DFT results

Formula; Space group; Case; Theory; Remark; Result; expt.
ilmenite-type zinc metagermanate; -; applied [1-100]–[0001] shear of +3%; DFT (PBEsol); -; CBM effective mass 0.23 m₀; -
tetragonal CrPt₅ intermetallic; P4/mmm; ε_biax = +1% in the (001) plane; DFT-LDA; doubtful; max. atomic spin moment m_s 0.002 μ_B; -
tetragonal cesium tetrafluoroaurate(III); P4/mmm; -; DFT-LDA; -; D(E) averaged from about 0.2 eV below to about 0.2 eV above E_F 0.157 states/eV per atom; -
wolframite-type MgWO4; P2/c; -1% uniaxial strain along [010]; TM; -; CBM effective mass 2.13 m₀; -
FePd; R-3m; -; EAM (force field); -; "polycrystalline shear modulus in the Voigt-Reuss-Hill approximation 52.84 GPa; VRH-averaged elastic modulus E 143.8 GPa; elastic constant C11 269.6 GPa; elastic constant C12 135.7 GPa; elastic constant C13 113.7 GPa; elastic constant C33 282.3 GPa"; -
orthorhombic VNiSi₃ (vanadium nickel silicide); Cmmm; -; PET-OMat-S (machine-learned potential); doubtful: it relaxed to a cell whose proportions differ from the given one's by over 8%; bulk modulus K 127 GPa; -
Lu4P3Bi; Pm-3m; -; vdW-DF2; -; "polycrystalline shear modulus in the Voigt-Reuss-Hill approximation 52.20 GPa; VRH-averaged elastic modulus E 126.1 GPa; elastic constant C11 162.5 GPa; elastic constant C12 26.60 GPa; elastic constant C44 43.72 GPa; polycrystalline Poisson's ratio ν (Hill average) 0.208"; -
monoclinic Ni₂AgCu₅ intermetallic; C2/m; -; EAM (force field); without LO-TO splitting; ω_max(Γ) 271 cm⁻¹; -
hexagonal CoPtFe₆ intermetallic; P-6m2; -; EAM (force field); not the ground state; "elastic constant C44 41.49 GPa; polycrystalline Poisson's ratio ν (Hill average) 0.408; longitudinal acoustic velocity (polycrystalline average) 4.207 km s⁻¹; v_t (polycrystal) 1.658 km s⁻¹; θ_D from the mean sound velocity 247.1 K"; -
trigonal Cd₃Mg₃SSe₅; P3m1; -; DFT (PBEsol); -; θ_D from the mean sound velocity 207.9 K; -
cubic lanthanum stannate; Fd-3m; under uniaxial strain of +1.5% in the [110] direction; PET-OMAD-S (machine-learned potential); -; mean atomic volume 14.1 Å^3/atom; -
Cu2HgPbSe2Te2; C2; -; r2SCAN meta-GGA; -; D(E) averaged from about 0.2 eV below to about 0.2 eV above E_F 0.243 states/eV per atom; -
trigonal Ga₃Sc₅N₇P; P3m1; -; LAK; -; directional harmonic mean hole mass ⟨1/m_h*⟩⁻¹ 3.275 m₀; -
Ni8N; Fm-3m; +1.5% uniaxial strain along [001]; HSE06 hybrid DFT; -; calculated band gap 0.00 eV; -
wurtzite-derived Mg₂PN₃; -; under uniaxial strain of -2.4% in the [010] direction; mTASK; -; calculated band gap 6.03 eV; unstrained Mg2PN3 (Cmc21): optical gap = 5.0 eV (at an unstated temperature, by diffuse reflectance spectroscopy)
tetragonal PtFe₆Ni₇ intermetallic; P4/mmm; -; BEEF-vdW; -; calculated band gap 0.00 eV; -